r2SCAN meta-GGA predicts that monoclinic Ca$_{3}$P$_{4}$Zn$_{2}$ (C2/m, #12) has a formation energy of -1.0 eV atom⁻¹.
r²SCAN+U predicts that Li2CuW2O8 (P-1) has a formation energy of -2.1 eV atom⁻¹.
r²SCANh gives triclinic Bi$_{7}$O$_{44}$Ti$_{16}$Y (P1, #1) a formation energy of -2.9 eV atom⁻¹.
r²SCAN+rVV10 gives NiBi3 (Pnma) a formation energy of 0.0 eV atom⁻¹. Experiment gives it a formation enthalpy of -8.001 kJ/mol (298.15 K, solution calorimetry in liquid Bi).
DFT (PBEsol) gives hexagonal Ge$_{3}$Ti$_{5}$ (P6$_{3}$/mcm, #193) a formation energy of -0.8 eV atom⁻¹. Experiment gives it a formation enthalpy of -558.4 kJ/mol (powder, 298 K, Knudsen effusion mass spectrometry).
HSE06 hybrid DFT gives triclinic K$_{4}$O$_{5}$U (P-1, #2) a formation energy of -2.4 eV atom⁻¹.
r2SCAN meta-GGA predicts that trigonal AlAsS$_{2}$Zn$_{2}$ (P3m1, #156) has a formation energy of -0.9 eV atom⁻¹.
r2SCAN meta-GGA predicts that Be2Ge2SbP3 (C2) has a formation energy of -0.2 eV atom⁻¹.
r2SCAN meta-GGA predicts that cubic AlAu$_{2}$Ti (Fm-3m, #225) has a formation energy of -0.5 eV atom⁻¹.
r2SCAN meta-GGA gives Zr31MoN32 (Pm-3m) a formation energy of -1.9 eV atom⁻¹.
r²SCAN+rVV10 predicts that cubic Cu$_{4}$Te$_{4}$Zr (P-43m, #215) has a formation energy of -0.3 eV atom⁻¹.
r2SCAN meta-GGA gives NbGe (P213) a formation energy of -0.4 eV atom⁻¹.
DFT (PBEsol) gives C40 Si$_{2}$V a formation energy of -0.6 eV atom⁻¹. As measured, Si2V (P6422) has a formation enthalpy of -0.434 eV/atom (298 K).
r²SCANh gives hexagonal MoN$_{2}$ (P-6m2, #187) a formation energy of -0.4 eV atom⁻¹.
r²SCAN+rVV10 predicts that K6HgCl8 (Fm-3m) has a formation energy of -2.0 eV atom⁻¹.
HSEsol gives Ag2CdSnSe2S2 (C2) a formation energy of -0.4 eV atom⁻¹.
r²SCAN+rVV10 gives trigonal AgBi$_{4}$Te$_{7}$ (P-3m1, #164) a formation energy of -0.2 eV atom⁻¹.
r²SCANh predicts that PbMg17Zn18Se18S18 (P3m1) has a formation energy of -1.2 eV atom⁻¹.
r2SCAN meta-GGA predicts that orthorhombic O$_{5}$Sr$_{3}$Ti (Pmmn, #59) has a formation energy of -3.2 eV atom⁻¹.
r²SCAN+rVV10 predicts that tetragonal Cd$_{8}$PdTe$_{32}$Zn$_{23}$ (P-42m, #111) has a formation energy of -0.5 eV atom⁻¹.
r²SCAN+rVV10 predicts that monoclinic CrO$_{7}$RbV$_{2}$ (P2/c, #13) has a formation energy of -2.6 eV atom⁻¹.
B3LYP predicts that trigonal Ba$_{7}$O$_{48}$PdTa$_{16}$ (P31m, #157) has a formation energy of -3.2 eV atom⁻¹.
r2SCAN meta-GGA predicts that tetragonal Ag$_{2}$GeTe$_{4}$Zn (I-42m, #121) has a formation energy of -0.2 eV atom⁻¹.
r2SCAN meta-GGA predicts that orthorhombic Ir$_{2}$Na$_{2}$O$_{7}$ (Imma, #74) has a formation energy of -1.1 eV atom⁻¹.